DFT results

crystal, symmetry, theory, average volume per atom [Å^3/atom], experimental value
barium indate, I-42m, DFT (r2SCAN), 17, Ba2In2O5 (Ima2): volume 16.97 Å³/atom (diffraction)
At6 Fr2 Nb1, I4/mmm, r2SCAN+rVV10, 46, -
Al1 Fe1 Hf1 Ir1, F-43m, DFT (r2SCAN), 15, -
C1 Fe2 Mg1 Ni1, P4/mmm, DFT (r2SCAN), 11, -
Al1 K1 P2 S7, C2, DFT (r2SCAN), 24, -
Ac1 K3 O6 Sb2, P-3m1, DFT (r2SCAN), 21, -
C4H5GdN2O7S, P2_1/c, r2SCAN+rVV10, 10, "volume 10.60 Å³/atom (293 K, diffraction)"
ordered TiGa0.25Al0.75, Pmmm, DFT (r2SCAN), 16, -
Cs3RbRe2O8, C2/m, DFT (r2SCAN), 23, -
Co1 Nb4 Ru5, C2/m, DFT (r2SCAN), 15, -
C2 O6 Pr1 Rb1, C2/c, DFT (r2SCAN), 15, -
YRh2GaGe, I4mm, DFT (r2SCAN), 18, -
P3 V5 Zr1, P2_1/m, DFT (r2SCAN), 14, -
Be2 Na4 O5 Rb2, P4_2/mnm, DFT (r2SCAN), 14, -
Ga1 Pt2, Pnma, DFT (r2SCAN), 15, Ga1 Pt2 (Pmma): volume 14.74 Å³/atom (diffraction)
Au1 Sr2 Zn3, Fmmm, DFT (r2SCAN), 25, -